Computed values

Crystal & Symmetry & System & lab value & Functional & Remark & Result \\
\hline
NdAuO$_2$ & R$\bar{3}$m & - & - & DFT-PBEsol & - & theoretical VBM–CBM gap 0.00 eV \\
CdPdCs$_2$Br$_6$ & I4/mmm & - & - & DFT-PBEsol & without LO-TO splitting & highest optical phonon frequency at Γ 236 cm^-1 \\
VIr5 & Cmmm & - & - & DFT (LDA) & - & D(E) averaged from about 0.2 eV below to about 0.2 eV above E$_F$ 0.658 states/eV per atom \\
Cu$_3$Ag$_5$ & I4mm & -2% uniaxial strain along [100] & - & DFT (r2SCAN) & - & D(E) averaged from about 0.2 eV below to about 0.2 eV above E$_F$ 0.249 states/eV per atom; energy difference ΔE with respect to the unstrained lattice 1.316 meV per atom; applied uniaxial stress (σ > 0 for tension) -1.407 GPa \\
Bi$_2$HgSn$_2$ & I4/mmm & - & - & DFT (r2SCAN) & - & a 5.064 Å; c 14.14 Å; density 7.841 g cm⁻³; average nearest-neighbour interatomic distance 3.267 Å \\
strontium orthovanadate & C2 & +1.6% biaxial strain in the (001) plane, other dimensions held & - & SOGGA11 & doubtful & direction-averaged hole mass m$_h$ (harmonic mean) 2.940 mₑ \\
Hf4AlC2Te & P-6m2 & - & - & DFT-PBEsol & - & cell volume per atom 16.7 Å³/atom \\
AgV$_2$Te$_4$ & P3m1 & - & - & PBEsol+DMFT & - & largest long-lived d-shell local moment in the paramagnetic state 1.071 Bohr magnetons; instantaneous d-shell moment (maximum over sites) 2.216 Bohr magnetons; quasiparticle mass enhancement 2.322 \\
Au$_3$Co$_3$Mn$_2$ & Pmmm & - & - & hybrid DFT (HSE06) & doubtful: it relaxed to a cell whose proportions differ from the given one's by over 8% & minimum optical phonon frequency ω$_{min}$ at the Γ point (imaginary modes negative) 66.08 cm^-1 \\
ZrCrAs & Pnma & - & - & HISS & - & D(E) averaged from about 0.4 eV below to about 0.4 eV above E$_F$ 0.252 states/eV per atom; largest local spin magnetic moment μ$_{spin}$ 3.701 Bohr magnetons \\
TaZrRuN$_2$ & R3m & - & - & PET-OMat-S (machine-learned potential) & without LO-TO splitting & highest optical phonon frequency at Γ 575 cm^-1 \\
Cu$_4$HfMg & F$\bar{4}$3m & - & - & PET-OMAD-S (machine-learned potential) & without LO-TO splitting & highest optical phonon frequency at Γ 313 cm^-1 \\
TlH$_2$N & P2$_1$/m & - & - & rev-vdW-DF2 & - & cell volume per atom 13.8 Å³/atom \\
CaLaGeSn & Amm2 & - & - & DFT (r2SCAN) & - & formation enthalpy -0.80 eV per atom \\
In$_4$AuCoSr$_2$ & Amm2 & - & - & r2SCAN+rVV10 & - & D(E) averaged from about 0.2 eV below to about 0.2 eV above E$_F$ 0.583 states/eV per atom \\
strontium iron niobate & C2/m & +2.4% uniaxial strain along [010] & - & PBEsol+DMFT & not the ground state & largest long-lived d-shell local moment in the paramagnetic state 4.683 Bohr magnetons; instantaneous d-shell moment (maximum over sites) 4.713 Bohr magnetons \\
Mn$_2$Mg$_2$S$_3$Se & Cm & +3% uniaxial strain along [001] & - & DFT-PBEsol & - & theoretical VBM–CBM gap 1.06 eV \\
C$_6$H$_2$B$_2$Cl$_2$O$_4$ & P$\bar{1}$ & at 4 GPa & C6H2B2Cl2O4 (P-1) at ambient pressure: volume 13.04 Å³/atom (100 K, diffraction) & rVV10 & - & cell volume per atom 10.7 Å³/atom \\
tin monoselenide & - & atomically thin sheet, +6% biaxial strain in its plane & - & SevenNet-0 (machine-learned potential) & without LO-TO splitting & highest optical phonon frequency at Γ 171 cm^-1 \\
Co5Ge3 & Cmmm & +2.4% biaxial strain in the (010) plane, other dimensions held & - & PBEsol+DMFT & - & largest long-lived d-shell local moment in the paramagnetic state 0.470 Bohr magnetons; instantaneous d-shell moment (maximum over sites) 1.462 Bohr magnetons; quasiparticle mass enhancement 1.689 \\
Sn$_3$Pb$_3$Se$_5$Te & C2/m & - & - & DFT (r2SCAN) & - & cell volume per atom 29.3 Å³/atom \\
Ni$_3$SbI$_3$ & Pm & on the lattice of Zn3SbI3 & - & DFT-PBEsol & - & theoretical VBM–CBM gap 0.00 eV \\
InCoRuV & P4mm & - & - & mBEEF & - & cell volume per atom 14.3 Å³/atom \\
TiZr$_2$Ge$_2$ & P4/mbm & - & - & PET-OMAD-S (machine-learned potential) & - & cell volume per atom 17.9 Å³/atom \\